DFT results

Experiment gives AgInS2 (Pna21) a band gap of 1.98 eV (300 K, polarized electroreflectance). Calculations on orthorhombic AIS with hybrid DFT (HSE06) yield a computed band gap of 1.61 eV.
Calculations on Zr6Ag7F31 (R-3) with PBE0 yield a computed band gap of 5.67 eV.
Calculations on BiYO4 (P21/c) with hybrid DFT (HSE06) yield a computed band gap of 2.25 eV.
With r2SCAN+rVV10, we obtain for PtGeS (Pca21) a computed band gap of 1.08 eV.
Calculations on In3ScS6 (R3) with hybrid DFT (HSE06) yield a computed band gap of 2.38 eV.
With DFT (PBEsol), we obtain for BiAgSr (P63/mmc) a computed band gap of 0.00 eV.
Calculations on barium orthoarsenate (R-3m) with hybrid DFT (HSE06) yield a computed band gap of 6.37 eV.
Experiment gives Tl3SbS3 (R3m) a band gap of 1.48 eV (direct). Calculations on Tl3SbS3 (R3m) with DD-r2SCANH with spin-orbit coupling yield a computed band gap of 1.78 eV.
Calculations on Cd2TeSe (P-4m2) with hybrid DFT (HSE06) yield a computed band gap of 1.35 eV.
With hybrid DFT (HSE06), we obtain for BiScB2O6 (R-3) a computed band gap of 5.16 eV.
Calculations on Cr3GaMg2S8 (R-3m) with hybrid DFT (HSE06) yield a computed band gap of 2.38 eV.
Calculations on FeWSi (F-43m) with hybrid DFT (HSE06) yield a computed band gap of 0.58 eV.
In the lab, HfCuRbSe3 (Cmcm) shows a band gap of 1.2 eV (powder, diffuse reflectance). Calculations on HfCuRbSe3 (P21/m) with hybrid DFT (HSE06) yield a computed band gap of 1.16 eV.
With HSE06+D3, we obtain for cadmium hydroxide bromide (P63mc) a computed band gap of 2.93 eV.
With r2SCANh, we obtain for VIrO5 (C2/c) a computed band gap of 0.91 eV.
With DFT (r2SCAN), we obtain for MgAg2 (Cmcm) a computed band gap of 0.00 eV.
With hybrid DFT (HSE06), we obtain for Bi2Sr4O (I4mm) a computed band gap of 1.44 eV.
Calculations on Hg3MgSe4 (P-43m) with hybrid DFT (HSE06) yield a computed band gap of 0.73 eV.
With hybrid DFT (HSE06), we obtain for CrCa5N5 (C2/m) a computed band gap of 0.59 eV.
With r2SCAN+rVV10, we obtain for InSb3Se6 (R3m) a computed band gap of 0.39 eV.
Calculations on Sr3GeO (Pnma) with hybrid DFT (HSE06) yield a computed band gap of 0.73 eV.
With DFT (PBEsol), we obtain for Zr4TaC4 (I4/m) a computed band gap of 0.00 eV.
Calculations on Bi2YO4I (P4/mmm) with hybrid DFT (HSE06) yield a computed band gap of 2.29 eV.
Calculations on Cd3ZnS4 (Pmn21) with r2SCAN+rVV10 yield a computed band gap of 1.79 eV.